Computed values

Within r2SCAN+rVV10, CoLiCsF<sub>4</sub> [#123] (under 4.5 GPa pressure) is found to have a calculated E<sub>g</sub> of 0.0 eV.
Li2TaAsO6 [R-3] was studied in MACE-MPA-0 (machine-learned potential), where its Voigt–Reuss–Hill shear modulus equals 106.8 GPa, its Hill Young's modulus E<sub>H</sub> equals 261.5 GPa, its second-order elastic constant C<sub>11</sub> equals 291.0 GPa, its second-order elastic constant C<sub>12</sub> equals 58.58 GPa, its second-order elastic constant C<sub>13</sub> equals 111.9 GPa and its second-order elastic constant C<sub>33</sub> equals 278.6 GPa.
SnMgO<sub>2</sub> [#99] was studied in r2SCAN meta-GGA, where its calculated E<sub>g</sub>^dir equals 2.067 eV.
Within PET-MAD-S 1.6 (machine-learned potential), Mo<sub>2</sub>WN<sub>3</sub> [#12] (remark: without LO-TO splitting) is found to have a maximum zone-center phonon frequency (no LO-TO splitting) of 604 cm^-1.
Within DFT (PBEsol), ordered KSn<sub>0.5</sub>Ge<sub>0.5</sub>Cl<sub>3</sub> [#6] is found to have a conduction-band effective mass of 1.29 mₑ.
Within r2SCAN meta-GGA, CuLaOSe [#129] (constrained to the LaCuOTe lattice) (remark: without LO-TO splitting) is found to have a maximum zone-center phonon frequency (no LO-TO splitting) of 411 cm^-1.
Within DFT (PBE), CaCu5-type LaNi5 [P6/mmm] is found to have a mean atomic volume of 14 Å^3/atom. Measurements on it find a volume of 14.42 Å³/atom (diffraction).
SiO<sub>2</sub> [#9] (sheared by +2.4% between the [100] and [010] axes) was studied in DFT (PBEsol), where its E<sub>strain</sub> equals 0.466 meV/atom and its shear stress τ equals 0.486 GPa.
Within revPBE+D3(BJ), ordered Mg<sub>0.5</sub>Zn<sub>0.5</sub>In<sub>2</sub>O<sub>4</sub> [#216] (biaxial ε<sub>∥</sub> = -3%, (001) plane) is found to have a calculated E<sub>g</sub> of 1.6 eV.
ordered Ge<sub>0.5</sub>Si<sub>0.5</sub>O<sub>2</sub> [#216] was studied in DFT (PBE), where its mean atomic volume equals 19 Å^3/atom.
hexagonal NiSe [#194] was studied in rev-vdW-DF2, where its mean atomic volume equals 15 Å^3/atom. As measured, it has a volume of 15.51 Å³/atom (diffraction).
ZnPbGeSe<sub>4</sub> [#82] (constrained to the PbZnSiSe<sub>4</sub> lattice) was studied in rev-vdW-DF2, where its hole conductivity effective mass (directional harmonic mean) equals 0.840 mₑ.
CoSe [#194] (uniaxial strain ε = -1.2% along [0001]) was studied in r2SCAN meta-GGA, where its mean atomic volume equals 14 Å^3/atom. As measured, unstrained CoSe (P63/mmc) has a volume of 15.12 Å³/atom (diffraction).
Within DFT-LDA, a freestanding sheet of BiOI (uniaxial strain of +3% parallel to the shortest primitive vector, no Poisson relaxation) is found to have an ionization potential of 6.4 eV.
RuCo4Si10 [C2/m] (at 4 GPa) was studied in WC, where its mean atomic volume equals 13 Å^3/atom.
HfZr3S8 [I-42m] was studied in DFT-LDA (remark: doubtful: it includes the strain energy of another functional's geometry), where its formation energy from the elements equals -1.5 eV per atom.
SiC [#44] was studied in DFT (PBE), where its density equals 3.097 g/cm^3, its mean distance to the closest neighbouring atom equals 1.815 Å, its lattice parameter a equals 2.909 Å, its lattice parameter b equals 3.115 Å, its cell parameter along the c axis equals 14.23 Å and its C-site bond length averaged over the 4 nearest neighbours equals 1.825 Å. Experimentally, SiC (phase not stated) has a density of 3.2 g/cm³ (fibre).
Within SevenNet-l3i5 (machine-learned potential), Ta<sub>2</sub>HfC<sub>3</sub> [#71] (biaxial ε<sub>∥</sub> = +1.5%, (001) plane) is found to have an E<sub>strain</sub> of 8.661 meV/atom and a ⟨σ<sub>∥</sub>⟩ (tension positive) of 7.820 GPa.
HgPbSTe [#160] was studied in DFT-LDA (remark: doubtful: the gap is so narrow that the bands may be inverted), where its hole conductivity effective mass (directional harmonic mean) equals 0.283 mₑ.
Within DFT (PBE), Hg3Se2Te [P-3m1] is found to have a formation energy from the elements of 0.0 eV per atom.
Within r2SCAN meta-GGA, ZnSiO<sub>3</sub> [#44] is found to have a mean atomic volume of 9 Å^3/atom. In experiments on ZnSiO3 (C2/c), the volume is 11.05 Å³/atom (diffraction).
Within SevenNet-l3i5 (machine-learned potential), ordered Sn<sub>0.75</sub>Ge<sub>0.25</sub>O<sub>2</sub> [#121] (under 10 GPa pressure) is found to have a mean atomic volume of 11 Å^3/atom.
Within rSCAN, Pt<sub>3</sub>TiSi<sub>4</sub> [#6] (biaxial ε<sub>∥</sub> = -2.25%, (001) plane) is found to have a calculated E<sub>g</sub> of 0.0 eV.
Within PBE+D3(BJ), 3R-WS<sub>2</sub> [#160] (under 4.5 GPa pressure) is found to have a relative volume variation of -6.327 %.
ordered Hg<sub>0.5</sub>Mg<sub>0.5</sub>Se<sub>0.5</sub>Te<sub>0.5</sub> [#160] (sheared by +6.75% between the [11-20] and [0001] axes) was studied in DFT (PBEsol), where its lowest zone-centre optic mode frequency (negative when imaginary) equals 28.25 cm^-1.
SnSiO4 [Cmmm] (-3% biaxial strain in the (100) plane) was studied in MACE-MPA-0 (machine-learned potential), where its E<sub>strain</sub> equals 30.11 meV/atom and its ⟨σ<sub>∥</sub>⟩ (tension positive) equals -16.86 GPa.
Within vdW-DF-C09, Br5 I1 Pb1 Rb2 Sn1 [Pmmm, No. 47] is found to have a calculated E<sub>g</sub>^dir of 0.674 eV.
Within PET-OMat-S (machine-learned potential), Cd<sub>6</sub>S<sub>4</sub>SeTe [#156] is found to have a Voigt–Reuss–Hill shear modulus of 15.99 GPa, a Hill Young's modulus E<sub>H</sub> of 43.13 GPa, a second-order elastic constant C<sub>11</sub> of 69.66 GPa, a second-order elastic constant C<sub>12</sub> of 38.81 GPa, a second-order elastic constant C<sub>13</sub> of 32.53 GPa and a second-order elastic constant C<sub>33</sub> of 80.69 GPa.
ErS<sub>2</sub> [#129] was studied in r2SCAN meta-GGA (remark: doubtful: it includes the strain energy of another functional's geometry), where its formation energy from the elements equals -1.9 eV per atom.
A freestanding sheet of CdSeMoO<sub>6</sub> (in-plane ε<sub>xx</sub> = ε<sub>yy</sub> = +3%) was studied in WC, where its CBM depth below vacuum equals 5.6 eV.
ThPd₂H₂ [P6/mmm] was studied in DFT-LDA, where its formation energy from the elements equals -0.6 eV per atom.
ordered Bi<sub>2</sub>PTe<sub>2.5</sub>Se<sub>0.5</sub> [#156] (biaxial ε<sub>∥</sub> = -2%, (10-10) plane) was studied in DFT (PBEsol), where its cell parameter along the c axis equals 22.45 Å, its density equals 7.905 g/cm^3, its mean distance to the closest neighbouring atom equals 2.907 Å, its shortest P nearest-neighbour distance equals 2.751 Å, its first-shell P bond distance (max.) equals 2.882 Å and its ε<sub>zz</sub> (z normal to the (10-10) plane) equals 1.604 %.